First-principles data

When Zr2TiNi intermetallic in P4/mmm is calculated with PBEsol, the mean atomic volume is 17.6 Å³/atom.
When CaPd4Zn2 intermetallic in I4/mmm is calculated with PBEsol, the mean atomic volume is 16.1 Å³/atom.
When SrLaAu3 in Cmcm is calculated with r²SCAN, the mean atomic volume is 26.9 Å³/atom.
We ran PBEsol on zirconium telluride (Zr5Te4) in I4/m and found that its mean atomic volume is 24.3 Å³/atom. As measured, it has a volume of 24.74 Å³/atom (293 K, diffraction).
We ran HSE06 on tetragonal antiperovskite Cr3NAs (remark: doubtful) and found that its mean atomic volume is 11.8 Å³/atom. In the lab, it shows a volume of 11.59 Å³/atom (diffraction).
When Ni3PtPd3Al intermetallic in C2/c is calculated with PBEsol, the mean atomic volume is 13.0 Å³/atom.
We ran r²SCAN on FeCo4Al3 intermetallic in P4/mmm and found that its mean atomic volume is 11.4 Å³/atom.
We ran LDA on Na2CdSiS4 in I-42m and found that its mean atomic volume is 19.4 Å³/atom.
We ran r²SCAN on GeC in P42/mnm and found that its mean atomic volume is 12.5 Å³/atom.
When Sc2PtRh7In6 intermetallic in Pm is calculated with PBEsol, the mean atomic volume is 16.3 Å³/atom.
We ran PET-OMat-S+D3(BJ) (machine-learned potential) on Al3B2As5 in Imm2 and found that its mean atomic volume is 18.8 Å³/atom.
We ran r²SCAN on Ag5In4 intermetallic in P-1 and found that its mean atomic volume is 20.1 Å³/atom.
We ran PET-OMAD-S (machine-learned potential) on TaNb2Si5Ge in P1 and found that its mean atomic volume is 14.6 Å³/atom.
When MnFe2Ni intermetallic in P3m1 is calculated with r²SCAN, the mean atomic volume is 12.3 Å³/atom.
We ran GFN1-xTB (tight binding) on Ga4P3Bi in P-43m and found that its mean atomic volume is 25.8 Å³/atom.
When Ca2Cu2PAs in P-6m2 is calculated with BEEF-vdW, the mean atomic volume is 19.9 Å³/atom.